Calculated properties

Formula & Space group & System & Method & Remark & Result & experiment \\
\hline
Zr$_6$IrSe$_2$ & P$\bar{6}$2m & - & DFT (r2SCAN) & doubtful: the k-mesh, or the interpolation on it, may be too coarse & density of states within about 0.2 eV of the Fermi level 0.503 states/eV per atom & - \\
CeCoSi & P4/nmm & +1.5% strain along [001], no Poisson relaxation & r2SCAN+rVV10 & - & calculated band gap 0.0 eV & unstrained CeCoSi (P4/nmm): band gap 0 eV (a metal, no gap) \\